C4H10N4S2 (P21/c): theory against experiment

Volume: measured: 10.85 Å³/atom (123 K, diffraction) | calculated: r2SCAN+rVV10 10.52 Å³/atom